GW (G0W0 from PBEsol) run on zinc-blende ZnTe finished: calculated band gap = 1.9 eV [experiment: band gap = 2.26 eV (bulk)]
HSE06@PBE run on barium zinc sulfide (Ba2ZnS3) in Pnma finished: calculated band gap = 3.0 eV [experiment: band gap = 3.18 eV (powder, optical absorption spectrum)]
DFT (PBEsol) run on vanadium molybdenum nitride (VMoN2) in P4/mmm, at 6 GPa finished: calculated band gap = 0.0 eV
DFT (PBE) run on 2H-carborundum, -1% biaxial strain in the (0001) plane finished: calculated band gap = 2.2 eV [experiment: unstrained SiC (2H, P63mc): band gap = 3.2 eV]
DFT-LDA run on titanium vanadium cobalt silicide (TiVCo2Si2) in P2_1/m, -1% biaxial strain in the (001) plane finished: calculated band gap = 0.0 eV
DFT (r2SCAN) run on ordered In0.8Ga0.2P0.2Sb0.8 in Cm, -1% biaxial strain in the (010) plane finished: calculated band gap = 0.2 eV
PBE0 run on indium aluminum antimonide (In2AlSb3) in P3m1 finished: calculated band gap = 1.8 eV
PBE0@PBE run on calcium metatantalate in P4_2/mnm, +2.4% biaxial strain in the (100) plane, other dimensions held finished: calculated band gap = 4.9 eV [experiment: unstrained CaTa2O6 (phase not stated): band gap = 4.0 eV]
HSE06@PBE run on ordered Sr0.5Ca0.5HfO3 in P4/mmm, at 12 GPa finished: calculated band gap = 5.6 eV
HSE06@PBE run on HfSiO4 in Ima2, +0.5% uniaxial strain along [100] finished: calculated band gap = 6.1 eV [experiment: unstrained HfSiO4 (amorphous): band gap = 6.0 eV]
WC run on cubic HfO2 in Fm-3m finished: calculated band gap = 3.7 eV [experiment: HfO2 (phase not stated): band gap = 6.0 eV (gate dielectric)]
B3LYP run on Al2BN3 in P3m1 finished: calculated band gap = 6.3 eV
DFT (PBEsol) run on ordered Zr0.5Ti0.5S3, sheet finished: calculated band gap = 0.5 eV
GW (G0W0 from PBEsol) run on potassium lanthanum titanium oxide (KLaTi2O6) in I-42m finished: calculated band gap = 3.5 eV
HSE06@PBE run on CdB2HfO6 in R-3 finished: calculated band gap = 5.8 eV
PBE0@PBE run on LiBiSeTe in Pmn21 finished: calculated band gap = 1.8 eV